Within PBE+D3(BJ), hexagonal MoSSe (P$\bar{6}$m2, No. 187) (biaxially strained by -0.8% in the (0001) plane) is found to have a V/N of 18.2 Å^3/atom.

tetragonal Pb$_2$SSe (P4/nmm, No. 129) was studied in DFT-LDA, where its V/N equals 25.8 Å^3/atom.

monoclinic Bi$_2$Ag$_2$S$_3$Te$_3$ (Cm, No. 8) was studied in vdW-DF2, where its V/N equals 34.0 Å^3/atom.

Measurements on NbC (Fm-3m) find a volume of 11.16 Å³/atom (diffraction). B1 NbC was studied in DFT (PBE), where its V/N equals 11.4 Å^3/atom.

SnSeTe (P3m1) was studied in PBE+D3(BJ), where its V/N equals 26.9 Å^3/atom.

hexagonal Al$_9$Ni (P$\bar{6}$m2, No. 187) was studied in MACE-MPA-0 (machine-learned potential), where its V/N equals 15.7 Å^3/atom.

Within RPBE, orthorhombic NiPtMn$_2$ (Pmmm, No. 47) (biaxially strained by +1.5% in the (001) plane) (remark: doubtful) is found to have a V/N of 12.6 Å^3/atom.

When MgO (Fm-3m) is measured, the volume is 9.28 Å³/atom (77 K, diffraction). Within DFT (r2SCAN), h-BN-type MgO is found to have a V/N of 11.0 Å^3/atom.

Experimentally, Cu (Fm-3m) has a volume of 11.81 Å³/atom (diffraction). Within CHGNet 0.3.0 (machine-learned potential), hcp Cu (P63/mmc) is found to have a V/N of 11.8 Å^3/atom.

tetragonal In$_2$PAs (P$\bar{4}$m2, No. 115) (uniaxial [001] strain of +1.5%) was studied in DFT (r2SCAN), where its V/N equals 27.2 Å^3/atom.

In experiments on unstrained Ga2Cu (P4/mmm), the volume is 15.59 Å³/atom (diffraction). Within DFT (r2SCAN), theta-Ga$_2$Cu (P4/mmm, No. 123) (biaxially strained by +3% in the (001) plane) is found to have a V/N of 15.8 Å^3/atom.

Within DFT (PBEsol), orthorhombic ReMo$_2$ (Fmmm, No. 69) (biaxially strained by +1% in the (001) plane) is found to have a V/N of 15.2 Å^3/atom.

cubic Pb$_4$TeSe$_3$ (Pm$\bar{3}$m, No. 221) (uniaxial [111] strain of -1.2%) was studied in PET-MAD-S 1.6 (machine-learned potential), where its V/N equals 31.0 Å^3/atom.

Within GFN1-xTB (tight binding), rhombohedral SiSn (R3m, No. 160) is found to have a V/N of 27.5 Å^3/atom.

When CdTe (F-43m) is measured, the volume is 34.01 Å³/atom (diffraction). rock-salt CdTe (Fm-3m) was studied in PET-OMat-S (machine-learned potential), where its V/N equals 28.9 Å^3/atom.

Within DFT (PBEsol), tetragonal TiZrPb$_2$O$_6$ (P4/mmm, No. 123) (P = 5 GPa) is found to have a V/N of 12.8 Å^3/atom.

Within PET-MAD-S 1.6+D3(BJ) (machine-learned potential), ilmenite SnMgO$_3$ is found to have a V/N of 11.2 Å^3/atom.

Sn3Ge3Si6N16 (P1) (-1.5% biaxial strain in the (010) plane) was studied in DFT (PBEsol), where its V/N equals 12.2 Å^3/atom.

triclinic PtSSe (P$\bar{1}$, No. 2) (ordering with P$\bar{1}$ symmetry, 54% of pairs unlike) was studied in PBE+D3(BJ), where its V/N equals 18.7 Å^3/atom.

hexagonal AlInS$_3$ (P6$_3$/mmc, No. 194) (uniaxial [11$\bar{2}$0] strain of +1%) was studied in SevenNet-l3i5 (machine-learned potential), where its V/N equals 21.3 Å^3/atom.

Within PET-OMat-S (machine-learned potential), AlNbO4 (P-4m2) (at 12 GPa) is found to have a V/N of 9.6 Å^3/atom.

Within DFT (r2SCAN), monoclinic GaSc$_4$YN$_6$ (C2, No. 5) is found to have a V/N of 11.7 Å^3/atom.

Experimentally, unstrained Co2Ti (Fd-3m) has a volume of 12.55 Å³/atom (diffraction). Within EAM (force field), cubic Laves phase Co$_2$Ti (uniaxial [001] strain of -1.5%) is found to have a V/N of 13.1 Å^3/atom.

Within DFT-LDA, cubic SrBa$_3$Te$_4$ (Pm$\bar{3}$m, No. 221) (uniaxial [110] strain of +1%) is found to have a V/N of 39.4 Å^3/atom.